In₆Ga₂PtO₈ [Fm3̄m] by DFT (PBEsol) => bulk modulus B 138 GPa
Si4SOSe6 [Cm] by MACE-MPA-0+D3(BJ) (machine-learned potential) => bulk modulus B 18 GPa
YTaN₂O [Pmc2₁] by DFT (PBEsol) => bulk modulus B 217 GPa
Sr₃CaHf₄Sb₈ [R3̄m] by PET-OMat-S (machine-learned potential) => bulk modulus B 52 GPa
SrSn₂Se₃ [P3̄m1] by SevenNet-0 (machine-learned potential) => bulk modulus B 44 GPa
Ti₂NbSn [Cmcm] by DFT (PBEsol) => bulk modulus B 139 GPa
NbCrMo [Imma] by PET-OMat-S (machine-learned potential) => bulk modulus B 213 GPa
Al4Ga3B3P8As2 [Cm] by MACE-MPA-0 (machine-learned potential) => bulk modulus B 86 GPa
Ta₆W₅Ru [Immm] by DFT (PBEsol) => bulk modulus B 267 GPa
Fe3RhPd2 [Cmmm] by MACE-MPA-0 (machine-learned potential) => bulk modulus B 169 GPa
Cs₂SnZn₂Te₄ [C2/m] by DFT (PBEsol) => bulk modulus B 23 GPa
CaIrZn₂ [Cmcm] by PET-OMat-S (machine-learned potential) => bulk modulus B 44 GPa
KGeVCl6 [P312] by DFT (PBEsol) => bulk modulus B 18 GPa
Sn₃SiGe [Imma] by PET-OMAD-S (machine-learned potential) => bulk modulus B 50 GPa
Ag₃Cu₃Pt [Cmcm] by EAM (force field) => bulk modulus B 106 GPa
In4GaAs3Sb2 [R3m] by MACE-MPA-0 (machine-learned potential) => bulk modulus B 46 GPa
CaMgAl₄ [F4̄3m] by HISS+SOC => bulk modulus B 62 GPa
SrPdO₃ [Cmcm] by DFT (PBEsol) => bulk modulus B 150 GPa
Ba₂Cu₃O₅ [Immm] by DFT (PBEsol) => bulk modulus B 115 GPa
CoPt2Cu [R3m] by DFT (PBEsol) => bulk modulus B 238 GPa
Zr₈C₃N₂ [C2/m] by DFT (PBEsol) => bulk modulus B 165 GPa
Ba₂PtCu [R3m] by DFT (PBEsol) => bulk modulus B 20 GPa
AlB2-type TaB₂ by MACE-MPA-0 (machine-learned potential) => bulk modulus B 240 GPa [measured: bulk modulus = 336.3 GPa (AlB2-type hexagonal, powder, equation of state from high-pressure X-ray diffraction)]
LaPd3Ge [Imma] by DFT (PBEsol) => bulk modulus B 98 GPa